Calculated properties

crystal; symmetry; observed; method; K_0 [GPa]
GeSe; R-3m; GeSe (Pnma): bulk modulus = 37.9 GPa; r2SCAN+rVV10; 33
CoB; Pnma; -; r2SCAN meta-GGA; 326
NaBaCd2GeBi; P2_1/m; -; r2SCAN+rVV10; 39
HfTa2Co9; P-3m1; -; r2SCAN meta-GGA; 231
MnCo2O3; Imm2; -; r2SCAN+U; 134
BiLiSe2; R-3m; -; r2SCAN+rVV10; 43
MoFe; R-3m; -; r2SCAN meta-GGA; 191
CuMn2; I4/mmm; -; r2SCAN meta-GGA; 106
Mg4Hf3V2N9; C2/m; -; r2SCAN meta-GGA; 205
Ni4HgO5; R-3m; -; r2SCAN+U; 179
Fe3MoY2; P6_3/mmc; -; GGA-PBEsol; 130
PdMnSb6; C2/m; -; r2SCAN+rVV10; 54